Computed values

Calculations on AgCdAlTe<sub>3</sub> [Cm] with r2SCAN+rVV10 yield a ΔE<sub>f</sub> of -0.4 eV/atom.
With r2SCAN+U, we obtain for Cs2NaCrF6 [R-3m] a volume of 17 Å³/atom. Experimentally, Cs2NaCrF6 (R-3m) has a volume of 17.06 Å³/atom (diffraction).
Calculations on Zn<sub>7</sub>PtTa<sub>16</sub>O<sub>48</sub> [C2/m] (no spin) with r2SCANh yield a volume of 11 Å³/atom.
Calculations on Sr<sub>10</sub>O(AsO<sub>4</sub>)<sub>6</sub> [P-6] with HSE yield a computed band gap of 3.6 eV.
Calculations on Li<sub>6</sub>O<sub>2</sub>Te [Pbam] with HSE yield a magnetic moment of 0.0 μB per atom.
Calculations on AuScS<sub>2</sub> [R-3m] with HSE yield a computed band gap of 2.1 eV.
With r²SCAN, we obtain for the (111) surface of TbCu4Cd [F-43m] (remark: on the Tb side of (111), C next to Tb, H to Cu and Tb) a DFT-r2SCAN reaction barrier for CH<sub>4</sub> dissociation from the adsorbed molecular precursor of 1.05 eV, a r²SCAN barrier height E<sub>b</sub> for dissociative chemisorption of gaseous CH<sub>4</sub> of 0.84 eV and a DFT-r2SCAN transition-state energy for bond cleavage in CH<sub>4</sub> of 0.84 eV.
With r2SCAN+rVV10, we obtain for BiMo2O7F [P-1] a volume of 14 Å³/atom.
With HSE, we obtain for Rb<sub>2</sub>Zn<sub>2</sub>O<sub>3</sub> [P2<sub>1</sub>/m] a computed E<sub>g</sub>^dir of 2.95 eV, a computed E<sub>g</sub> (with SOC) of 2.95 eV, a ρ of 4.81 g cm⁻³ and an energy relative to competing phases of 28 meV/atom.
Calculations on L12 NiPt<sub>3</sub> (221) [Pm-3m] with r²SCAN yield a surface formation energy of 1.9 J m⁻².
With r²SCAN, we obtain for a neutral C vacancy in Cr3C6Te4 [P-3m1] a change in net magnetic moment per vacancy of -0.23 μB.
Calculations on a neutral Fe vacancy in FeIr2Be [Fm-3m] (Fe-rich) with r²SCAN yield an energy of formation of 2.7 eV.
With HSE, we obtain for TiGeBAsO<sub>8</sub> [P3<sub>1</sub>] a computed E<sub>g</sub>^dir of 5.48 eV, a computed E<sub>g</sub> (with SOC) of 5.43 eV, a ρ of 3.56 g cm⁻³ and an energy relative to competing phases of 71 meV/atom.
Calculations on Rh<sub>2</sub>TiGe (213) [I4/mmm] with r²SCAN yield a work function φ of 4.5 eV.
Calculations on Hf3TiC4 [Pm-3m] with r²SCAN yield a bulk elastic modulus of 245 GPa.
Calculations on Sr2ZrSnSi2O10 [Pna21] with HSE yield a computed band gap of 5.6 eV.
With r2SCAN+rVV10, we obtain for KC<sub>4</sub> (010) [Pmma] a surface formation energy of 0.0 J m⁻².
With r²SCAN, we obtain for U<sub>5</sub>Si<sub>4</sub> [P6/mmm] a ρ of 11.12 g cm⁻³, an energy relative to competing phases of 68 meV/atom, an atomization energy per atom of 5.42 eV/atom and a density of states at the Fermi level of 1.00 per eV per atom.
Calculations on AlIrBr<sub>2</sub>Cl<sub>4</sub> [C2/c] with r2SCAN+rVV10 yield a magnetic moment of 0.0 μB per atom.
With r2SCAN+rVV10, we obtain for Cs<sub>6</sub>NbSb<sub>3</sub> [P2<sub>1</sub>/m] a ΔE<sub>f</sub> of -0.5 eV/atom.
With r²SCAN, we obtain for AlV2O4 [Fd-3m] a ρ of 4.57 g cm⁻³, an energy relative to competing phases of -43 meV/atom, an atomization energy per atom of 6.30 eV/atom and a density of states at the Fermi level of 0.16 per eV per atom.
With HSEsol, we obtain for Cs<sub>17</sub>LiPr<sub>18</sub>S<sub>36</sub> [P3m1] a ρ of 4.47 g cm⁻³ and an energy relative to competing phases of 7 meV/atom.
Calculations on MnO(SO4) [C2/c] with r2SCAN+U+rVV10 yield a magnetic moment of 0.0 μB per atom.
Calculations on Sr<sub>6</sub>PbZr(BO<sub>3</sub>)<sub>6</sub> [R-3] with r2SCAN+rVV10 yield a ΔE<sub>f</sub> of -3.0 eV/atom.